{"compound": "trigonal MgZn3S2Te2(11-20) surface", "space_group": "P3m1", "system": "8.3 Å film", "method": "DFT-PBE", "mean distance to the nearest neighbour [Å]": 2.440, "distance between the film's outermost nuclei [Å]": 7.114, "shortest distance between two atoms [Å]": 2.261}
{"compound": "rhombohedral In2CN(11-20) surface", "space_group": "R-3m", "system": "5.0 Å film", "method": "PET-OMAD-S (machine-learned potential)", "surface energy [J/m²]": 1.33}
{"compound": "orthorhombic V3MoO8", "space_group": "Immm", "method": "WC", "density of states within about 0.4 eV of the Fermi level [states/eV per atom]": 0.555, "spin polarisation near the Fermi level [%]": 41.87, "largest spin moment on one atom [μB]": 1.165}
{"compound": "NaCuZn2H6", "space_group": "Fm-3m", "method": "SCAN", "bulk modulus [GPa]": 68}
{"compound": "hexagonal Ti6BSn2", "space_group": "P-62m", "system": "aluminum atom occupying a tin lattice site (Al_Sn), 1 in 6", "method": "DFT-PBE", "density of states within about 0.4 eV of the Fermi level [states/eV per atom]": 0.884}
{"compound": "monoclinic InAlS3", "space_group": "Cm", "method": "PBE+D3(BJ)", "mean spacing of the layers [Å]": 8.936}
{"compound": "trigonal SbAlSe3", "space_group": "P3m1", "system": "titanium atom occupying an antimony lattice site (Ti_Sb), 25% Ti", "method": "PBE+D3(BJ)", "lattice constant a [Å]": 3.915, "lattice constant c [Å]": 9.530, "mean distance from the doped site to its 6 nearest neighbours [Å]": 2.604, "change in volume per atom [%]": -2.961}
{"compound": "Cu2In2SSe3", "space_group": "C2", "system": "As substituting for Se (site 2 of 2), 16.7% As", "method": "DFT-PBE", "lattice constant a [Å]": 12.97, "lattice constant b [Å]": 5.773, "lattice constant c [Å]": 5.785, "mean distance from the doped site to its 4 nearest neighbours [Å]": 2.500, "change in volume per atom [%]": -0.114}
{"compound": "rhombohedral HfNbCN(11-20) surface", "space_group": "R3m", "system": "4.8 Å film", "method": "DFT-PBE", "work function [eV]": 3.69}
{"compound": "rhombohedral Cu3TeS3Cl", "space_group": "R3m", "system": "selenium atom occupying a chlorine lattice site (Se_Cl), 1 in 4", "method": "PET-OMAD-S (machine-learned potential)", "substitution energy [eV]": 1.25}
{"compound": "monoclinic YIn3O6", "space_group": "Pm", "method": "revTPSS", "remark": "doubtful: it includes the strain energy of another functional's geometry", "energy of formation [eV per atom]": -2.02}
{"compound": "monoclinic Bi3SbS2TeSe3", "space_group": "Cm", "system": "atomically thin sheet, 2 layers", "method": "r²SCAN+D4", "remark": "doubtful", "ionization potential [eV]": 6.05}
{"compound": "cubic NiAsSe", "space_group": "P213", "method": "DFT-PBE", "lattice constant a [Å]": 5.878, "density [g/cm³]": 6.951, "mean distance to the nearest neighbour [Å]": 2.435, "shortest distance between two atoms [Å]": 2.422, "experiment": "a = 5.847 Å (diffraction); NiAsSe (jolliffeite, Pa-3): density = 7.1 g/cm³ (calculated from X-ray cell)"}
{"compound": "monoclinic Sn2Ge2SeTe3", "space_group": "Pm", "system": "indium atom occupying a tin lattice site (In_Sn) (8-fold site), 1 in 8", "method": "PET-OMat-S (machine-learned potential)", "remark": "doubtful: it includes the strain energy of another functional's geometry", "substitution energy [eV]": 0.21}
{"compound": "monoclinic W2As2IBr", "space_group": "Pm", "method": "PET-OMAD-S (machine-learned potential)", "remark": "doubtful: it includes the strain energy of another functional's geometry", "energy of mixing from WAsI and WAsBr in the Pm structure [meV/atom]": 7.643}
{"compound": "α-CuInSe2(110) surface", "system": "4.2 Å film", "method": "DFT-PBE", "calculated smallest direct gap [eV]": 1.175, "experiment": "bulk CuInSe2 (chalcopyrite, I-42d): band gap = 1.02 eV (300 K)"}